{"compound": "WPtHg", "space_group": "P4/nmm", "method": "rev-vdW-DF2", "remark": "doubtful: it includes the strain energy of another functional's geometry", "formation energy per atom [eV per atom]": -0.02}
{"compound": "KLiSe6At2", "space_group": "R3", "method": "DFT (PBEsol)", "direction-averaged hole mass m_h (harmonic mean) [mₑ]": 0.496}
{"compound": "CoPt4", "space_group": "I4/mmm", "method": "mTASK", "magnetic moment per atom [μB/atom]": 0.72}
{"compound": "CsCl-type TiAl", "method": "GW (G0W0 from PBEsol)", "calculated energy band gap [eV]": 0.00, "experimental value": "TiAl (P4/mmm): band gap = 0 eV (metallic, no gap)"}
{"compound": "MgSiO3 post-perovskite", "system": "+3.38% shear, axes [010] and [100]", "method": "PBEsol+D3(BJ)", "calculated direct gap E_g,dir [eV]": 5.054, "experimental value": "unstrained MgSiO3 (enstatite, Pbca): band gap = 8.8 eV (300 K, normal-incidence specular reflectance)"}
{"compound": "BeCu2SiS4", "space_group": "I-42m", "method": "HSE12", "volume per atom [Å³/atom]": 16.7}
{"compound": "SrAu2In5", "space_group": "C2/m", "method": "DFT (PBEsol)", "incompressibility [GPa]": 59}
{"compound": "Zr2TiZn", "space_group": "P42/mmc", "method": "PET-MAD-S 1.6 (machine-learned potential)", "minimum optical phonon frequency ω_min at the Γ point (imaginary modes negative) [cm-1]": 91.33}
{"compound": "PdPt2Bi2", "space_group": "R-3m", "system": "biaxial ε_∥ = +2%, (0001) plane", "method": "r2SCAN+SOC", "density of states within about 0.2 eV of the Fermi energy [states/eV per atom]": 0.472, "total energy per atom referenced to zero strain [meV per atom]": 8.127, "average of the two in-plane principal stresses (tension taken as positive) [GPa]": 2.967}
{"compound": "Al4AsS3", "space_group": "I4/mmm", "method": "HSE06 hybrid DFT", "remark": "without LO-TO splitting", "highest-frequency Γ mode without LO–TO splitting [cm-1]": 287}
{"compound": "Pb3Ge5", "space_group": "Pmm2", "method": "r2SCAN meta-GGA", "density of states within about 0.4 eV of the Fermi energy [states/eV per atom]": 0.177}
{"compound": "CS2", "space_group": "R-3c", "system": "at 4 GPa", "method": "r2SCAN+D3(BJ)", "volumetric strain [%]": -23.45}
{"compound": "SrIn2O4", "space_group": "Fd-3m", "method": "r2SCAN+rVV10", "formation energy per atom [eV per atom]": -2.23}
{"compound": "Ti3VCN3", "space_group": "Pmm2", "method": "SevenNet-l3i5 (machine-learned potential)", "formation energy per atom [eV per atom]": -1.38}
{"compound": "cubic pyrochlore Ca2Ta2O7", "method": "MS1", "volume per atom [Å³/atom]": 13.1, "experimental value": "volume = 12.67 Å³/atom (diffraction)"}
{"compound": "Co2P2SeS", "space_group": "P21", "method": "PET-OMat-S (machine-learned potential)", "incompressibility [GPa]": 141}
{"compound": "LaLiZn2Al", "space_group": "Imm2", "method": "r2SCAN+D3(BJ)", "formation energy per atom [eV per atom]": -0.25}
{"compound": "Hf2ZrSSe5", "space_group": "Cm", "system": "biaxial ε_∥ = -1%, (001) plane", "method": "MACE-MPA-0+D3(BJ) (machine-learned potential)", "volume per atom [Å³/atom]": 23.3}
{"compound": "Sc3Pd2Ni", "space_group": "P4/mmm", "method": "r2SCAN meta-GGA", "unit cell dimension a [Å]": 3.221, "cell length c [Å]": 9.893, "crystal density [g/cc]": 6.574, "mean NN distance [Å]": 2.791, "minimum first-shell distance around Sc [Å]": 2.749, "d_max from Sc to its first coordination shell [Å]": 3.407}
{"compound": "Al5NPAs3", "space_group": "Cm", "method": "HSE06 hybrid DFT", "formation energy per atom [eV per atom]": -0.66}
{"compound": "InAl2P2As", "space_group": "I-4m2", "method": "mTASK", "calculated energy band gap [eV]": 2.76}
{"compound": "ZrTiZnN", "space_group": "P2/m", "method": "r2SCAN meta-GGA", "crystal density [g/cc]": 6.187, "mean NN distance [Å]": 2.324, "unit cell dimension a [Å]": 5.416, "length of lattice vector b [Å]": 3.159, "cell length c [Å]": 7.107, "∠(a, c) of the conventional cell [°]": 105.4}
{"compound": "B2Al2P3As", "space_group": "P3m1", "method": "LDA (VWN)", "direction-averaged hole mass m_h (harmonic mean) [mₑ]": 0.354}
{"compound": "SrSnF6", "space_group": "Fm-3m", "method": "HSE06 hybrid DFT", "calculated energy band gap [eV]": 8.10}
{"compound": "Cu3InSb", "space_group": "P-6m2", "method": "WC", "volume per atom [Å³/atom]": 17.2}
{"compound": "Y2PdAg", "space_group": "P4/mmm", "system": "biaxial ε_∥ = +2%, (110) plane", "method": "HSE06 hybrid DFT", "remark": "without LO-TO splitting", "highest-frequency Γ mode without LO–TO splitting [cm-1]": 157}
{"compound": "W2VS5Te", "space_group": "Cm", "method": "PBEsol+DMFT", "maximum dynamically screened moment of a d shell in the paramagnetic state [Bohr magnetons]": 0.435, "maximum equal-time d-shell moment [Bohr magnetons]": 1.837, "mass enhancement factor": 1.311}
{"compound": "TiVCo2Bi2", "space_group": "P-4m2", "method": "PET-OMat-S (machine-learned potential)", "formation energy per atom [eV per atom]": -0.04}
{"compound": "BaSrZn2In2", "space_group": "P-3m1", "method": "rev-vdW-DF2", "formation energy per atom [eV per atom]": -0.38}
{"compound": "Co2B", "space_group": "I4/mcm", "system": "+1.6% biaxial strain in the (001) plane", "method": "r2SCAN meta-GGA", "magnetic moment per atom [μB/atom]": 0.90, "experimental value": "unstrained Co2B (I4/mcm): saturation moment per atom = 0.5222 μB (single crystal, easy-axis spontaneous magnetization from Arrott-Belov plots)"}
{"compound": "L12 MnPt3", "space_group": "Pm-3m", "method": "HSE06 hybrid DFT", "calculated energy band gap [eV]": 0.00}
{"compound": "IrNiSn4", "space_group": "R-3m", "method": "BEEF-vdW", "formation energy per atom [eV per atom]": -0.19}